PBEsol predicts that Zr2PbBaO6 in Pmm2, no. 25 has a unit-cell edge length a of 4.166 Å, a cell length b of 8.325 Å and a cell parameter along the c axis of 4.202 Å. PBEsol predicts that a F dopant on an O site (site 2 of 6) in ordered Mg0.5Zn0.5O in P3m1, no. 156 (5.56% F) has a unit-cell edge length a of 3.278 Å, a cell parameter along the c axis of 15.57 Å, a ⟨d⟩ from the doped site to its 4 NNs of 2.169 Å and a ΔV_atom/V_atom of 1.777 %. PBEsol predicts that ordered Sn0.25Ge0.375Si0.375 in R3m, no. 160 has a unit-cell edge length a of 4.099 Å and a cell parameter along the c axis of 40.32 Å. PBE+D3(BJ) predicts that Mo4S5Se3 in Pm has a unit-cell edge length a of 5.531 Å, a cell length b of 3.195 Å, a cell parameter along the c axis of 12.33 Å, a density of 5.951 g/cc, a mean nearest-neighbour distance of 2.431 Å and a β (conventional cell) of 90.01 °. PBE gives CoFeB2 in Pmn21, no. 31 a unit-cell edge length a of 2.993 Å, a cell length b of 5.342 Å, a cell parameter along the c axis of 3.965 Å, a density of 7.147 g/cc, a mean nearest-neighbour distance of 1.963 Å and a minimum distance between any two atoms of 1.810 Å. PBEsol predicts that ordered PbS0.5Te0.5 in R-3m, no. 166 has a unit-cell edge length a of 4.364 Å and a cell parameter along the c axis of 21.42 Å. PBEsol gives alpha-plumbic oxide a unit-cell edge length a of 5.058 Å, a cell length b of 5.928 Å, a cell parameter along the c axis of 5.473 Å, a density of 9.681 g/cc, a mean nearest-neighbour distance of 2.141 Å and a minimum distance between any two atoms of 2.141 Å. Measurements on it find a = 4.947, b = 5.951, c = 5.497 Å (diffraction, on the paper's own axes) and a density of 9.8 g/cm³ (α, columbite, X-ray density). PBEsol predicts that Si substituting for Sb in In3As2Sb in P3m1 (1 in 4) has a unit-cell edge length a of 4.360 Å, a cell parameter along the c axis of 10.80 Å, a ⟨d⟩ from the doped site to its 4 NNs of 2.571 Å and a ΔV_atom/V_atom of -2.306 %. PBE predicts that an In dopant on a Sn site in BiSnCuAu in P3m1, no. 156 (1 in 9) has a unit-cell edge length a of 4.443 Å, a cell parameter along the c axis of 5.363 Å, a ⟨d⟩ from the doped site to its 6 NNs of 2.885 Å and a ΔV_atom/V_atom of -0.103 %. PBE gives NiFe2Ru in P4/mmm, no. 123 a unit-cell edge length a of 2.974 Å, a cell parameter along the c axis of 5.623 Å, a density of 9.065 g/cc, a mean nearest-neighbour distance of 2.513 Å and a minimum distance between any two atoms of 2.496 Å. r2SCAN predicts that Y substituting for Hf (next to 4 C and 2 N) in Hf4C3N in Pm-3m (6.25% Y) has a unit-cell edge length a of 4.626 Å, a ⟨d⟩ from the doped site to its 6 NNs of 2.389 Å and a ΔV_atom/V_atom of 1.537 %. PBEsol predicts that InGaS3 in R32 has a unit-cell edge length a of 6.364 Å, a cell parameter along the c axis of 17.04 Å, a density of 4.681 g/cc, a mean nearest-neighbour distance of 2.474 Å and a minimum distance between any two atoms of 2.420 Å. PBE+D3(BJ) gives TeSe5 in C2, no. 5 a unit-cell edge length a of 7.142 Å, a cell length b of 4.062 Å and a cell parameter along the c axis of 10.55 Å. PBE predicts that a Sb dopant on a Si site (site 5 of 6) in ordered Hf0.25Zr0.25Ti0.5Si2 in Cm, no. 8 (1 in 16) has a unit-cell edge length a of 7.301 Å, a cell length b of 7.316 Å, a cell parameter along the c axis of 7.407 Å, a ⟨d⟩ from the doped site to its 6 NNs of 2.702 Å and a ΔV_atom/V_atom of 3.196 %. r2SCAN predicts that a P dopant on an As site in chalcopyrite magnesium silicon arsenide (1 in 16) has a unit-cell edge length a of 5.902 Å, a cell parameter along the c axis of 10.65 Å, a ⟨d⟩ from the doped site to its 4 NNs of 2.415 Å and a ΔV_atom/V_atom of -0.750 %. PBEsol gives IrTiO4 in P21/c, no. 14 a unit-cell edge length a of 5.525 Å, a cell length b of 4.614 Å, a cell parameter along the c axis of 5.457 Å, a density of 7.999 g/cc, a mean nearest-neighbour distance of 1.943 Å and a β (conventional cell) of 114.8 °.